Task: estimate the PBE result for TiCrS3 (R3c).
Answer: volume 17.1 Å³ per atom

Q: What does PET-OMat-S (machine-learned potential) give for Ni5Sc (P6/mmm) (-2.4% strain applied along the [0001] axis)?
A: The volume is 12.6 Å³ per atom.
Experiment gives unstrained Ni5Sc (P6/mmm) a volume of 12.34 Å³/atom (diffraction).

Task: estimate the vdW-DF result for Ni2SSe (R-3m).
Answer: volume 15.2 Å³ per atom

Task: estimate the SevenNet-0+D3(BJ) (machine-learned potential) result for β-quartz GeO2 (P6_222).
Answer: volume 16.5 Å³ per atom
When GeO2 (P42/mnm) is measured, the volume is 9.20 Å³/atom (diffraction).

Q: What does PBE give for MoWNbSi6 (I4mm)?
A: The volume is 14.0 Å³ per atom.

Q: What does LDA give for NaNCO (R3m) (+1.6% uniaxial strain along [0001])?
A: The volume is 12.9 Å³ per atom.
Experiment gives unstrained NaNCO (R3m) a volume of 13.93 Å³/atom (diffraction).

Q: What does PBE give for ordered Ga0.5Al0.5Bi (P-4m2)?
A: The volume is 33.5 Å³ per atom.

Q: What does PBEsol give for Au4NBr (I-4m2)?
A: The volume is 18.4 Å³ per atom.

Task: estimate the PET-MAD-S 1.6 (machine-learned potential) result for ordered Al0.5Ga0.5P (P3m1) (biaxially strained by +2% in the (0001) plane).
Answer: volume 21.1 Å³ per atom

Task: estimate the PBE result for MgO (Pm-3n).
Answer: volume 14.9 Å³ per atom
In experiments on MgO (Fm-3m), the volume is 9.34 Å³/atom (296 K, diffraction).

Task: estimate the PBE result for FeRu (Cmmm).
Answer: volume 13.2 Å³ per atom

Task: estimate the PET-MAD-S 1.6 (machine-learned potential) result for YScN2 (P4/mmm).
Answer: volume 13.1 Å³ per atom

Q: What does PET-MAD-S 1.6 (machine-learned potential) give for GeSi5N8 (Pm)?
A: The volume is 10.7 Å³ per atom.

Task: estimate the PBE result for Al2InNAs2 (I-4m2).
Answer: volume 19.6 Å³ per atom

Q: What does r2SCAN+D4 give for Bi2O2Te (I4/mmm)?
A: The volume is 20.1 Å³ per atom.

Q: What does PBE+U give for Co3TeO6 (P-1)?
A: The volume is 11.5 Å³ per atom.
When Co3TeO6 (C2/c) is measured, the volume is 11.28 Å³/atom (292 K, diffraction).

Task: estimate the PBE result for Mo3V2Ge2Si (Ibam).
Answer: volume 14.5 Å³ per atom

Task: estimate the PET-OMat-S (machine-learned potential) result for Cs2CuAsBr6 (P4/mmm) (at 1.5 GPa).
Answer: volume 30.4 Å³ per atom

Q: What does GFN1-xTB (tight binding) give for SiGe (P3m1) (+1.5% biaxial strain in the (11-20) plane)?
A: The volume is 23.6 Å³ per atom.

Q: What does PET-OMat-S (machine-learned potential) give for NiB (Pnma)?
A: The volume is 8.0 Å³ per atom.
Experiment gives NiB (Cmcm) a volume of 8.02 Å³/atom (diffraction).

Task: estimate the PBEsol result for NbO2 (I4_1/amd) (biaxially strained by -1.5% in the (001) plane).
Answer: volume 11.3 Å³ per atom
As measured, unstrained NbO2 (I41/a) has a volume of 11.59 Å³/atom (diffraction).

Task: estimate the SevenNet-l3i5+D3(BJ) (machine-learned potential) result for BiSbO4 (P2_1/c) (biaxially strained by -4.5% in the (001) plane).
Answer: volume 14.3 Å³ per atom
In the lab, unstrained BiSbO4 (C2/c) shows a volume of 12.86 Å³/atom (293 K, diffraction).

Task: estimate the SevenNet-l3i5 (machine-learned potential) result for Zr3Si3N8 (R3).
Answer: volume 11.9 Å³ per atom

Q: What does MACE-MPA-0 (machine-learned potential) give for W2TaN3 (R32)?
A: The volume is 10.2 Å³ per atom.

Task: estimate the PET-OMAD-S (machine-learned potential) result for Ta2Nb2AsBi3 (C2).
Answer: volume 21.1 Å³ per atom

Q: What does PBEsol give for VTaSe5 (I4mm)?
A: The volume is 36.1 Å³ per atom.

Task: estimate the GFN1-xTB (tight binding) result for Ge11Sn3 (Cm).
Answer: volume 25.8 Å³ per atom

Q: What does SevenNet-0 (machine-learned potential) give for Co2Pd (Immm) (+3% biaxial strain in the (001) plane) (remark: doubtful: it relaxed to a cell whose proportions differ from the given one's by over 8%)?
A: The volume is 13.1 Å³ per atom.

Task: estimate the PBE+D3(BJ) result for ordered In0.5Ga0.5S (P3m1).
Answer: volume 23.7 Å³ per atom

Q: What does SevenNet-0 (machine-learned potential) give for SnZnCu2S4 (I-4)?
A: The volume is 20.4 Å³ per atom.
Measurements on SnZnCu2S4 (I-4) find a volume of 20.02 Å³/atom (293 K, diffraction).

Task: estimate the PBE+D3(BJ) result for wurtzite AlN (P63mc).
Answer: volume 10.5 Å³ per atom
Experimentally, AlN (P63mc) has a volume of 10.43 Å³/atom (diffraction).

Q: What does LDA give for Hf3ZrO8 (C2/m)?
A: The volume is 12.2 Å³ per atom.